trigonal SrHfTeO6 (P-31c) | r2SCAN | rms displacement at 298 K (O, c) 0.096 Å | rms displacement at 298 K (O, perpendicular to c) 0.090 Å
Rb2KCrF6 (I4/m) | r2SCAN+U | volume 16.7 Å³ per atom [expt.: Rb2KCrF6 (Fm-3m): volume = 17.14 Å³/atom (diffraction)]
MgZnTe2 (P-4m2) | r2SCAN+rVV10 | mean phonon frequency (Mg) 236 cm-1 | mean phonon frequency (Zn) 132 cm-1 | mean phonon frequency (Te) 104 cm-1
Cs2PdI2Cl4 (I4/mmm), electrons | HSE06 + SOC | highest power factor over relaxation time (300 K) 21 ×10¹⁰ W/(m K² s) | highest power factor over relaxation time (600 K) 53 ×10¹⁰ W/(m K² s) | highest power factor over relaxation time (900 K) 78 ×10¹⁰ W/(m K² s)
orthorhombic CaAgVO4 (Pnma) | r2SCAN | highest phonon frequency 914 cm-1 | highest longitudinal phonon frequency at gamma 914 cm-1 | mean phonon frequency 332 cm-1 | Debye temperature of the mean phonon frequency 637 K | widest phonon gap 303 cm-1 | zero point energy 61.8 meV/atom
trigonal MgCdSeS (P3m1), electrons in the conduction band | r2SCAN + SOC | highest power factor over relaxation time (300 K) 1.7 ×10¹⁰ W/(m K² s) | highest power factor over relaxation time (600 K) 4.8 ×10¹⁰ W/(m K² s) | highest power factor over relaxation time (900 K) 8.6 ×10¹⁰ W/(m K² s)
monoclinic Zn2Al2S5 (P21) | r2SCAN | rms displacement along one axis at 0 K (Zn) 0.048 Å | rms displacement along one axis at 0 K (Al) 0.052 Å | rms displacement along one axis at 0 K (S) 0.052 Å
monoclinic SiPN3 (Cc) | r2SCAN | elastic constant (C44) 75.1 GPa | elastic constant (C55) 151 GPa | elastic constant (C66) 88.8 GPa | elastic constant (C15) -2.8 GPa | elastic constant (C25) -2.6 GPa | elastic constant (C35) 1.0 GPa
orthorhombic C4H14F5N2Sc (Ibam), electrons in the conduction band | r2SCAN + SOC | Seebeck coefficient at 900 K (doping 1e+18 per cm³) -831 μV/K | Seebeck coefficient at 900 K (doping 1e+19 per cm³) -633 μV/K | Seebeck coefficient at 900 K (doping 1e+20 per cm³) -434 μV/K | Seebeck coefficient at 900 K (doping 1e+21 per cm³) -232 μV/K
rock-salt KBr (Fm-3m) | r2SCAN+rVV10 | isochoric specific heat at 298 K 0.411 J/(g K)
orthorhombic CuTaS3 (Pnma), at 300 K | r2SCAN | median free path (heat carriers) 98 nm | median speed (heat carriers) 2.2 km/s | median lifetime (heat carriers) 43 ps
rhombohedral HfZrRh2Sb2 (R3m) | r2SCAN | electron Frohlich coupling 0.547 | electron polaron binding 16 meV | electron polaron mass 1.7 m_e | hole Frohlich coupling 0.330 | hole polaron binding 9.8 meV | hole polaron mass 0.61 m_e